Computed values

formula; space group; case; theory; remark; result; lab value
monoclinic RaSr(O₂)₂; C2/m; -; r²SCAN+rVV10; -; "crystal density 6.27 g cm⁻³; signed distance to the hull of all other phases (positive above) 64 meV/atom; cohesive energy E_c 4.54 eV/atom"; -
rhombohedral RbPrO₂; R3̄m; -; r2SCAN meta-GGA; -; "crystal density 5.56 g cm⁻³; signed distance to the hull of all other phases (positive above) -106 meV/atom"; -
rhombohedral ordered PbTe₀.₂S₀.₈; R3̄m; -; r²SCAN+rVV10; -; volume per atom 28 Å³/atom; -
orthorhombic TiW₃; Immm; -; RPBE; −2.48 eV on another face; E_ad of O using RPBE -1.854 eV; -
AgBi6S9; C2/m; -; r²SCAN+rVV10; -; volume per atom 25 Å³/atom; volume 25.48 Å³/atom (diffraction)
Ca2VO3; C2/m; -; HSE06 hybrid DFT; -; "calculated direct band gap 3.52 eV; crystal density 4.04 g cm⁻³; signed distance to the hull of all other phases (positive above) 28 meV/atom"; -
cubic Cs₁₆TeF₁₅; Fm3̄m; -; r2SCAN meta-GGA; -; net spin moment 0.0 μB/atom; -
orthorhombic LiAlSe₂ (010); Pna2₁; atoms: as cut; r²SCAN+rVV10; -; "ionisation potential from a semi-local functional 5.95 eV; E_vac − E_CBM (semilocal DFT) 2.14 eV"; -
tetragonal Pb₂BrClF₂; P4/nmm; -; G₀W₀@r²SCAN; -; bandgap calculated with G0W0 4.68 eV; -
monoclinic CsCu₂Se₃; C2/m; -; HSE06 hybrid DFT; -; calculated energy band gap 0.5 eV; -
AlB2-type ScB2; P6/mmm; -; r2SCAN meta-GGA; -; "γ (most stable face and termination) 2.45 J m-2; Φ (lowest-energy face, lowest-energy termination) 3.74 eV"; -
schafarzikite-type MgSb₂O₄; -; -; r2SCAN meta-GGA; -; volume per atom 15 Å³/atom; -
monoclinic Ti₄InN; C2/m; -; r2SCAN meta-GGA; -; "crystal density 5.74 g cm⁻³; signed distance to the hull of all other phases (positive above) 71 meV/atom; cohesive energy E_c 5.11 eV/atom; total density of states (TDOS) at E_F 0.71 per eV per atom"; -
orthorhombic Ti₃Zn₂Ga; Cmmm; -; DFT (PBEsol); -; calculated energy band gap 0.0 eV; -
orthorhombic Ni₂GaS₃ (001); Pnma; -; r2SCAN meta-GGA; -; surface energy γ 0.6 J m-2; -
hexagonal TiMoN₂; P6̄m2; -; r2SCAN meta-GGA; -; formation energy per atom -1.1 eV/atom; -
orthorhombic In₃Te (110); Imma; -; RPBE; -; surface energy γ 0.1 J m-2; -
monoclinic Bi₁₆MgNi₇O₄₈; C2/m; -; r²SCAN+U; -; "shear modulus μ 67 GPa; Young's modulus of elasticity 174 GPa"; -
orthorhombic SiTe; Fmmm; -; r²SCAN+D4; -; "crystal density 3.90 g cm⁻³; total density of states (TDOS) at E_F 0.104 per eV per atom"; -
monoclinic Li₂CuCoO₄; P2/m; -; r2SCAN meta-GGA; -; net spin moment 0.0 μB/atom; -
monoclinic Ga₂S₅; C2/m; -; r²SCAN+rVV10; -; net spin moment 0.0 μB/atom; -
tetragonal K₃Ta(O₂)₄ (101); I4̄2m; -; band alignment in G0W0 (on r²SCAN's bands); -; "G₀W₀ ionization energy (IE) of the lowest-energy facet 6.32 eV; E_vac − E_CBM (G0W0, most stable face) -0.50 eV"; -
hexagonal SmFe₄Co; P6̄m2; -; r2SCAN meta-GGA; -; volume per atom 15 Å³/atom; -
Cs2CdS2; Ibam; -; G₀W₀@r²SCAN (with r²SCAN's spin-orbit coupling added); -; "calculated spin-orbit-corrected G0W0 minimum direct gap 4.10 eV; calculated offset of the smallest direct gap above the band gap in G0W0 with SOC 0.01 eV"; -
TlSe-type TlInS2; I4/mcm; -; HSE06 hybrid DFT; -; calculated energy band gap 1.5 eV; TlInS2 (C2/c): band gap 2.2 eV (indirect)
TcZn15Sn16As24N8; P1; -; r2SCAN meta-GGA; -; volume per atom 22 Å³/atom; -
PbSb2O6-type CaSb2O6; P-31m; -; HSE06 hybrid DFT; or more; min[E_CB2(k) − E_CB1(k)] for k near the CBM (HSE06) 3 eV; -
rhombohedral BiGeTe₃; R3̄; -; r²SCAN+D4; -; formation energy per atom -0.2 eV/atom; -
orthorhombic CaBi₂O₅; Pbca; -; HSE06 hybrid DFT; -; calculated direct band gap 1.68 eV; -
RuIn2; Fm-3m; (111) surface; r2SCAN meta-GGA; -; workfunction 4.3 eV; -
monoclinic Sc₂Zr₂Co₂In₅; P2/m; -; r2SCAN meta-GGA; -; "crystal density 7.16 g cm⁻³; signed distance to the hull of all other phases (positive above) 0 meV/atom; cohesive energy E_c 4.14 eV/atom; total density of states (TDOS) at E_F 0.53 per eV per atom"; -
tetragonal SnSe₂; I4/mcm; -; r²SCAN+rVV10; -; "shear modulus μ 21 GPa; Young's modulus of elasticity 56 GPa"; -